Simulation summary

Re3SbS3 in R-3 by DFT-r2SCAN → mean atomic volume 19.5 Å³ per atom
Os2BaB2 in I4/mmm by DFT-PBE → mean atomic volume 18.6 Å³ per atom
Tl2AuK in P6_3/mmc, without spin polarization by DFT-r2SCAN → mean atomic volume 30.1 Å³ per atom
TaCuNa2Se4 in P-42m by DFT-HSE06 → mean atomic volume 37.0 Å³ per atom
KPO3 in P2_1/c by DFT-r2SCAN → mean atomic volume 15.0 Å³ per atom; vs lab value: KPO3 (Pnma): volume 17.11 Å³/atom (diffraction)
NbWC2 in Pnma by DFT-r2SCAN → mean atomic volume 10.9 Å³ per atom
Nb2O3 in R-3c by DFT-PBEsol → mean atomic volume 11.4 Å³ per atom
ScTeI in P3m1 by r2SCAN+rVV10 → mean atomic volume 33.3 Å³ per atom
LiZnI3 in C2221 by r2SCAN+rVV10 → mean atomic volume 34.8 Å³ per atom
TiCrFeS4 in Imma by DFT-r2SCAN → mean atomic volume 18.2 Å³ per atom
Co7La2 in R-3m by DFT-PBE → mean atomic volume 15.2 Å³ per atom
NbO2I in Pnma by DFT-PBE → mean atomic volume 21.7 Å³ per atom
WMoNi2P4 in Pmmn by DFT-r2SCAN → mean atomic volume 13.4 Å³ per atom
Pt2LuSi2 in C2/m by DFT-r2SCAN → mean atomic volume 17.0 Å³ per atom; vs lab value: Pt2LuSi2 (I4/mmm): volume 16.67 Å³/atom (diffraction)
ReTiBa2O6 in Fm-3m by DFT-HSE06 → mean atomic volume 12.8 Å³ per atom
Ba5O10H2 in P1 by DFT-r2SCAN → mean atomic volume 15.6 Å³ per atom
Mn4O3F4 in Fdd2 by r2SCAN+U → mean atomic volume 11.7 Å³ per atom
Li6Dy4S9 in P3m1 by DFT-r2SCAN → mean atomic volume 19.9 Å³ per atom
Eu2Ba3O5Br in Pmmm by r2SCAN+rVV10 → mean atomic volume 22.2 Å³ per atom
BaK2I4 in Pbam by r2SCAN+rVV10 → mean atomic volume 46.5 Å³ per atom
ZnLi2Ge2Si2 in I-4 by DFT-r2SCAN → mean atomic volume 17.1 Å³ per atom
InAgSe2 in R-3m by DFT-HSE06 → mean atomic volume 22.7 Å³ per atom; vs lab value: InAgSe2 (I-42d): volume 27.00 Å³/atom (diffraction)
AcCdInO4 in Pnma by DFT-r2SCAN → mean atomic volume 16.3 Å³ per atom
AlOsY in Pnma, without spin polarization by DFT-r2SCAN → mean atomic volume 19.2 Å³ per atom
CsLaIrO6 in P312 by DFT-PBE → mean atomic volume 21.5 Å³ per atom
SnBaNa2 in P6_3mc by DFT-HSE06 → mean atomic volume 35.7 Å³ per atom
NaTi2O4 in Fd-3m by DFT-r2SCAN → mean atomic volume 11.5 Å³ per atom; vs lab value: NaTi2O4 (Pnma): volume 10.51 Å³/atom (diffraction)
NaV2F6 in P4/nbm by r2SCAN+U → mean atomic volume 13.3 Å³ per atom
Zr3V2Sn3C in P63/mcm by DFT-r2SCAN → mean atomic volume 17.8 Å³ per atom
PdGeS in Pmn21 by r2SCAN+rVV10 → mean atomic volume 17.5 Å³ per atom
MgCr2O7 in C2 by r2SCAN+U → mean atomic volume 13.8 Å³ per atom
NiK2O2 in Immm, without spin polarization by r2SCAN+rVV10 → mean atomic volume 15.3 Å³ per atom; vs lab value: NiK2O2 (I4/mmm): volume 20.06 Å³/atom (diffraction)